Simulation summary

CaH2O2, two-dimensional crystal / hybrid DFT (HSE06) / theoretical energy gap 5.2 eV
monoclinic ordered SnGe0.5Si1.5N4 (space group Pm), biaxially strained by -2% in the (001) plane / PBE0@PBE / theoretical energy gap 3.9 eV
monoclinic ordered Sc0.125Ga0.5Al0.375N (space group Pm) / DFT (r2SCAN) / theoretical energy gap 3.2 eV
tetragonal Ge2ZrSnO6 (space group I4mm), P = 6 GPa / RPBE / theoretical energy gap 1.6 eV
MnP-type NiSi (space group Pnma), +0.5% uniaxial strain along [010] / DFT (PBEsol) / theoretical energy gap 0.0 eV [observed: unstrained NiSi (Pnma): band gap = 0 eV (a metal, no gap)]
orthorhombic AlB2N3 (space group Cmc21), P = 12 GPa / HSE06@PBE / theoretical energy gap 5.8 eV
hexagonal GaPtMn, FM / DFT (r2SCAN) / theoretical energy gap 0.0 eV
hexagonal MoSSe (space group P-6m2), under uniaxial strain of +3% in the [11-20] direction, other dimensions fixed / HSE06@PBE / theoretical energy gap 1.0 eV [observed: MoSSe (P3m1): band gap = 1.96 eV (film, 1 layer, 13 K, scanning tunnelling spectroscopy)]
tetragonal lithium nitride hydride (Li4NH) (space group I41/a), (100) biaxial strain, ε∥ = +2%, ε⊥ = 0 / PBE0@PBE / theoretical energy gap 3.7 eV
hexagonal CdSnTe2 (space group P-6m2), P = 6 GPa / revPBE / theoretical energy gap 0.0 eV
wurtzite InSb (space group P63mc), +0.75% uniaxial strain along [1-100] / DFT (r2SCAN) / theoretical energy gap 0.0 eV [observed: unstrained InSb (zincblende, F-43m): band gap = 0.17 eV (300 K)]
zinc-blende GeC (space group F-43m), +2% biaxial strain in the (001) plane / DFT (PBE) / theoretical energy gap 1.3 eV
VTaO4 (space group Cmmm), at 10 GPa / PW91 / theoretical energy gap 0.0 eV
HfW5N6 (space group P-6m2) / DFT (PBEsol) / theoretical energy gap 0.0 eV
trigonal ordered Cd0.5Zn0.5S0.75Se0.25 (space group P3m1), biaxially strained by +1% in the (0001) plane / B3LYP / theoretical energy gap 2.2 eV
hexagonal InZn3PAs2 (space group P-6m2) / SCAN / theoretical energy gap 0.0 eV
cubic perovskite lead(II) zirconate, P = 8 GPa / HSE06@PBE / theoretical energy gap 3.5 eV
inverse perovskite Ba3PbO (space group Pm-3m) / DFT (PBEsol) / theoretical energy gap 0.0 eV
orthorhombic Nb2TaK3O9 (space group Cmmm) / DFT (PBE) / theoretical energy gap 1.6 eV
trigonal ordered In0.5Ga0.5As0.5Sb0.5 (space group P3m1), +4.5% [0001]/[1-100] shear strain / DFT (PBEsol) (remark: doubtful: the gap is so narrow that the bands may be crossed or inverted) / theoretical energy gap 0.0 eV
monoclinic zinc tungsten oxide / PBE0@PBE / theoretical energy gap 5.4 eV
NbSi2C3 (space group I-4m2) / DFT (PBE) / theoretical energy gap 0.0 eV
SnPtS2Se2, sheet, +0.5% uniaxial strain in its plane, at right angles to a shortest lattice vector / PBE0@PBE / theoretical energy gap 2.3 eV
monoclinic ZrMgY2O6 (space group P21/c), in the unit cell of Y2CdZrO6 / HSE06@PBE / theoretical energy gap 5.4 eV